Computed values

Calculations on Zr2N2O [C2/m] with r2SCANh yield a V/N of 14.7 Å³/atom.

With GGA-PBEsol, we obtain for Ba2CaSeO6 [Fm-3m] a static dielectric constant ε_0 of 16.5.

With HSE06+D3(BJ), we obtain for TiPt2Se5Te [Cm] a computed minimum direct band gap of 0.390 eV.

Calculations on alpha-SrSiO3 [C2/c] (+1.2% biaxial strain in the (001) plane) with r2SCAN+D3(BJ) yield an average high-frequency dielectric constant of 2.619 and a polarization-averaged long-wavelength refractive index of 1.618. Measurements on unstrained SrSiO3 (C2/c) find a refractive index of 1.599 (at 589 nm, least principal value, immersion method).

With PET-OMat-S (machine-learned potential), we obtain for BaPt [R-3m] (remark: without LO-TO splitting) a top zone-centre optical mode of 142 cm-1.

Calculations on Ca2RhZn3 [R-3m] with GGA-PBEsol yield an electron-phonon resistivity at 300 K of 24.5 μΩ cm.

Calculations on InAl2P3 [I-4m2] (+2% biaxial strain in (001), no Poisson relaxation) with GGA-PBEsol yield a strain energy E_s of 9.374 meV atom⁻¹ and an average in-plane stress (tensile positive) of 3.291 GPa.

With PBEsol+SOC, we obtain for Sc2MnNi2Sn [P-3m1] (lattice fixed to that of Sc2MnRu2Sn) an electronic density of states near the Fermi level (within about 0.2 eV) of 0.887 states/eV per atom, a largest single-site spin moment (m_max) of 3.519 μ_B and a largest single-atom μ_orb (magnitude) of 0.016 μ_B.

With BEEF-vdW, we obtain for MgCdSn2P4 [I-4] a m_e* of 0.09 mₑ.

Calculations on K3ClBr2 [P-3m1] with LDA yield a computed energy band gap of 4.10 eV.

Calculations on Sr4ZnCdP2As2 [Pm] with LDA yield an E_form of -0.89 eV/atom.

Calculations on Fr2Na3I5 [C2/m] with HSE06 yield a V/N of 45.5 Å³/atom.

With r²SCAN, we obtain for GeCu2O4 [Fddd] (+2% biaxial strain in the (110) plane) (remark: without LO-TO splitting) a top zone-centre optical mode of 772 cm-1.

Calculations on Au2NiAg3In2 [C222] with WC yield an electronic density of states near the Fermi level (within about 0.4 eV) of 0.402 states/eV per atom.

Calculations on YNi2Ge [P6_3/mmc] with SevenNet-0 (machine-learned potential) yield a Hill shear modulus of 39.38 GPa, a VRH-averaged elastic modulus E of 102.8 GPa, an elastic stiffness c11 of 189.1 GPa, an elastic stiffness c12 of 103.6 GPa, an elastic stiffness c13 of 60.47 GPa and an elastic stiffness c33 of 78.65 GPa.

With r²SCAN, we obtain for Cd4STe3 [P3m1] (remark: without LO-TO splitting) a top zone-centre optical mode of 267 cm-1.

Calculations on Zr2Ge [P4/nmm] with rev-vdW-DF2 yield a V/N of 19.9 Å³/atom.

Calculations on Y3Ag2 [Cmmm] with PET-OMAD-S (machine-learned potential) yield a bulk modulus K of 59 GPa.

Calculations on SrZn2GaGe [I4mm] with LDA yield an electronic density of states near the Fermi level (within about 0.2 eV) of 0.223 states/eV per atom.

Calculations on Mg3Hg4S5Se2 [R3m] with LDA (remark: doubtful: it includes the strain energy of another functional's geometry) yield an E_form of -0.70 eV/atom.

Calculations on Y2RuSi [P4/mmm] with HSE06 yield an E_form of -0.54 eV/atom.

Calculations on GaAl3N4 [P-4m2] (+1% biaxial strain in the (100) plane) with r²SCAN yield a computed minimum direct band gap of 3.789 eV. As measured, Al0.75Ga0.25N (alloy, wurtzite, P63mc) has a band gap of 5.25 eV (film, 300 K, deep-UV photoluminescence).

With r2SCAN+SOC, we obtain for Ti2NbAu [Fm-3m] a V/N of 16.5 Å³/atom.

Calculations on InGaS2 [P2_1/m] with r2SCANh yield a computed minimum direct band gap of 2.062 eV.